With SevenNet-l3i5 (machine-learned potential), we obtain for bcc copper a volume of 11.9 Å³ per atom. In experiments on Cu (Fm-3m), the volume is 11.81 Å³/atom (diffraction). With DFT-PBE, we obtain for 2H-gallium antimonide a volume of 30.0 Å³ per atom. Calculations on beta-thorium diarsenide with r2SCAN+SOC yield a mean density of states in a window of roughly ±0.2 eV centred on E_F of 0.330 states/eV per atom. With PBE+D3(BJ), we obtain for ordered SnS1.5Se0.5 (#6) (at the lattice parameters of W2S3Se) a mean nearest-neighbour distance of 2.401 Å and an average of the 6 shortest interatomic distances from the Sn site of 2.744 Å. With DFT-PBEsol, we obtain for the cesium mercury bismuth fluoride Cs2HgBiF6 (#225) (under an applied pressure of 4 GPa) a volume of 20.1 Å³ per atom. Calculations on the potassium lithium tantalum oxide KLiTa2O6 (#146) with HSE06@PBE yield a theoretical energy gap of 4.67 eV. Calculations on C2Ge2Si3Sn (#8) (uniaxial [100] strain of +2%) with DFT-PBE yield a mean density of states in a window of roughly ±0.2 eV centred on E_F of 0.090 states/eV per atom, an E(ε) − E(0) of 4.446 meV atom⁻¹ and an axial stress under uniaxial loading (tensile positive) of 4.217 GPa. With DFT-PBE, we obtain for CSi5Sn2 (#35) an enthalpy of formation of 0.39 eV atom⁻¹. Calculations on the barium zirconium titanium oxide Ba2ZrTiO6 (#25) with MACE-MPA-0 (machine-learned potential) yield a volume of 14.5 Å³ per atom. Calculations on mercuric bromide (HgBr2) (#137) (-1% (001) biaxial strain) with GW (G0W0 from PBE) yield a theoretical energy gap of 2.42 eV. When unstrained HgBr2 (Cmc21) is measured, the band gap is 3.5 eV (end member of Hg(Br,I)2 series). With DFT-PBE, we obtain for L12 NiPt3 (Pm-3m) (remark: not the ground state) an elastic tensor component C44 of 100.8 GPa and a largest single-site spin moment (m_max) of 0.767 μ_B. With SevenNet-0 (machine-learned potential), we obtain for copper scandium oxide (CuScO2) (#187) a volume of 12.7 Å³ per atom. Experimentally, CuScO2 (P63/mmc) has a volume of 12.79 Å³/atom (250 K, diffraction).